First-principles data

ilmenite-type ZnSnO₃(0001) slab (#148), t_film = 9.5 Å
functional: PET-OMat-S (machine-learned potential)
surface energy per unit area: 0.35 J/m2

TiNbB2 (Amm2), Zr substituting for Nb, 1 in 7
functional: BLYP
remark: doubtful: it includes the strain energy of another functional's geometry
ΔE_sub: 0.36 eV

hexagonal WMo₂C₃ (#187)
functional: PBEsol
unit-cell edge length a: 2.894 angstrom
c lattice constant: 8.441 angstrom

trigonal ordered WS₁.₇₅Se₀.₂₅ (#156), Cl substituting for Se (ClSe), 1 out of 4
functional: PBE+D3(BJ)
remark: doubtful
total spin moment ms of the cell: 0.104 μ_B
largest atomic spin magnetic moment: 0.013 μ_B

orthorhombic GeSe, atomically thin sheet, layer number N = 1
functional: vdW-DF-cx
electron affinity (EA): 3.47 eV
experimental value: GeSe (Pnma): electron affinity = 4.27 eV (ionisation energy less the band gap)

YBiO₂Cl₂, atomically thin sheet
functional: PBEsol
E_form: -2.24 eV atom⁻¹

orthorhombic MgCdZnO₃(1 0 0) slab (#44), t_film = 6.7 Å
functional: PBEsol
⟨dNN⟩: 1.955 angstrom
distance between the top and bottom atomic planes of the slab: 5.139 angstrom
shortest interatomic contact: 1.877 angstrom

monoclinic ordered InP₀.₅As₀.₅ (#6), neutral As-on-In antisite (AsIn) (site 6 of 6), 24-atom supercell, elemental reference states
functional: SevenNet-0+D3(BJ) (machine-learned potential)
formation enthalpy: 0.91 eV

tetragonal K₂PtH₄(1 0 0) slab (#139), t_film = 14.2 Å
functional: HSE06@PBE
calculated E_gap: 3.65 eV

orthorhombic BaS₂(1 0 0) slab (#65), t_film = 8.6 Å
functional: HSE06@PBE
E_vac − E_VBM: 4.06 eV

wurtzite InN (P63mc), (11-20) surface, 3.6 Å film
functional: PBE
electron affinity (EA): 4.39 eV
experimental value: InN (P63mc): electron affinity = 5.7 eV

monoclinic ordered NaTa₀.₅Nb₀.₅O₃ (#5)
functional: BLYP
mean atomic volume: 14.4 Å^3/atom

orthorhombic ordered HfSn₀.₅Si₀.₅O₄ (#35), neutral Si-on-Hf antisite (SiHf) (site 1 of 2), 24-atom supercell, elemental reference states
functional: WC
remark: doubtful: it includes the strain energy of another functional's geometry
formation enthalpy: 3.72 eV

monoclinic LaIr₃ (#12), neutral La-site vacancy (VLa) (20-fold site), Ir-rich environment, 36 atoms per supercell
functional: PBEsol
formation enthalpy: 2.88 eV

rhombohedral NaYS₂ (#166)
functional: LDA
remark: doubtful
me*: 0.50 m0

TiN, (110) film, about 9 Å thick, with Ta for the outermost Ti
functional: PBE
⟨dNN⟩: 2.101 angstrom
out-of-plane distance between the outermost atoms: 7.630 angstrom
distance from a substituent to the closest unsubstituted atom of the slab: 2.072 angstrom